Simulation summary

- MgCu₂SiTe₄ (I-42m, tetragonal): DFT-HSE06 calculated Eg^dir 1.608 eV, hole effective mass (harmonic mean over directions) 0.261 mₑ
- PbSi₄C₅ (P3m1, trigonal): GFN1-xTB (tight binding) calculated Eg^dir 2.493 eV
- ordered In₀.₂₅Al₀.₇₅N (P3m1, trigonal), +3% uniaxial strain along [0001], other dimensions held: r2SCANh calculated Eg^dir 2.200 eV
- LiSb₃O₄Br₂ (Amm2, orthorhombic), on the lattice of LiSb3O4Cl2: PBEsol+D3 calculated Eg^dir 2.390 eV
- orthorhombic InS: DSH calculated Eg^dir 2.398 eV [experiment: smallest direct gap 2.45 eV (single crystal, 290 K, electroreflectance)]
- NbRbO₃ (P4mm, tetragonal), on the lattice of KNbO3: sX-LDA calculated Eg^dir 3.618 eV
- YAl2N3 (Imm2): DFT-HSE06 calculated Eg^dir 2.953 eV
- tetragonal BaO₂ (I4/mmm, tetragonal), -0.75% uniaxial strain along [001]: revPBE0 calculated Eg^dir 4.647 eV
- Bi₂SiO₅ (Cmc2₁, orthorhombic), -1% biaxial strain in the (100) plane: HISS calculated Eg^dir 4.750 eV
- ZnPb₄S₃Se₂ (I4mm, tetragonal): DFT-HSE06 calculated Eg^dir 1.477 eV, hole effective mass (harmonic mean over directions) 0.693 mₑ
- PdRb₂F₃Cl (Amm2, orthorhombic), +2.25% shear strain between [001] and [010]: DFT-HSE06 calculated Eg^dir 3.800 eV, elastic strain energy 0.490 meV/atom, τ 0.293 GPa
- CdFrCl₃ (Pm-3m, cubic), +2.25% shear strain between [110] and [001]: PBEsol+D3(BJ)+SOC calculated Eg^dir 2.042 eV
- AlLiCs₂Cl₆ (Fm-3m, cubic): rSCAN calculated Eg^dir 4.635 eV
- Al₃Ga₄PAs₆ (R3m, rhombohedral): evGW0@r2SCAN calculated Eg^dir 2.065 eV
- rhombohedral Bi2Se3 (R-3m), +2.4% uniaxial strain along [11-20], other dimensions held: sX-LDA calculated Eg^dir 0.610 eV [experiment: unstrained Bi2Se3 (tetradymite, R-3m): band gap 0.27 eV (298 K)]
- ordered Ge₀.₂₅Si₀.₇₅ (P2/m, monoclinic), -1% biaxial strain in the (010) plane: DFT-PBEsol (remark: doubtful: the gap is so narrow that the bands may be crossed or inverted) calculated Eg^dir 0.215 eV
- ordered PbSnSeTe₀.₅S₀.₅ (Cm, monoclinic), +0.8% uniaxial strain along [010]: DFT-PBEsol (remark: doubtful: the gap is so narrow that the bands may be crossed or inverted) calculated Eg^dir 0.101 eV
- AcNaSbH (P-6m2, hexagonal), +2% uniaxial strain along [0001]: DSH+SOC calculated Eg^dir 1.471 eV
- luzonite-type In3GaAs4 (P-43m): DFT-HSE06 calculated Eg^dir 0.501 eV [experiment: In0.75Ga0.25As (alloy, F-43m): band gap 0.57 eV (12 K, band-to-band photoluminescence peak)]
- Na2Li2CaP2 (R-3m), on the lattice of Na2Li2SrP2: DFT-PBEsol calculated Eg^dir 0.988 eV
- FrRbAg2Te2 (P-3m1), on the lattice of FrKAg2Te2: r2SCAN+SOC calculated Eg^dir 0.768 eV
- ZnNaAsO₄ (I-4, tetragonal), +2% uniaxial strain along [100]: HSEsol calculated Eg^dir 5.071 eV
- TaCu₃S₂Te₂ (Cmm2, orthorhombic): r2SCAN+rVV10 calculated Eg^dir 1.835 eV
- TlNaSe₂ (R3m, rhombohedral): DFT (LDA) (remark: doubtful: the gap is so narrow that the bands may be crossed or inverted) calculated Eg^dir 0.031 eV
- CdRb₂F₂Cl₂ (I4/mmm, tetragonal): DFT-HSE06 calculated Eg^dir 5.553 eV, hole effective mass (harmonic mean over directions) 3.730 mₑ, Hill-averaged shear modulus GH 12.30 GPa, VRH Young's modulus 31.63 GPa, c11 53.16 GPa, c12 25.05 GPa
- BiSc₂AsO₆ (R3m, rhombohedral): DFT-r2SCAN calculated Eg^dir 4.186 eV
- anti-ReO3 Cu₃N, +3% uniaxial strain along [111]: OFR2 (remark: doubtful: the gap is so narrow that the bands may be crossed or inverted) calculated Eg^dir 0.419 eV [experiment: Cu3N (Pm-3m): smallest direct gap 1.9 eV (direct Tauc gap, N-rich film sputtered in N2+Ar at 5.0 Pa, surface oxidised, transmission)]
- PbRhAgS₄ (Imma, orthorhombic): PBE0-1/3 calculated Eg^dir 1.914 eV
- Sn₃Pb₃Se₂Te₄ (C2/m, monoclinic): DFT-HSE06 calculated Eg^dir 0.460 eV
- MgAl2O4 spinel (Fd-3m), -2.4% biaxial strain in the (111) plane, other dimensions held: DFT-HSE06 calculated Eg^dir 7.651 eV
- Bi4O7 (P-1), +1% biaxial strain in the (001) plane: GW (G0W0@r2SCAN) calculated Eg^dir 2.569 eV [experiment: unstrained Bi4O7 (P-1): band gap 1.82 eV (powder, UV-vis diffuse reflectance)]
- ZrTlLiF₆ (P312, trigonal), -1.5% biaxial strain in the (0001) plane: DFT-HSE06 calculated Eg^dir 6.802 eV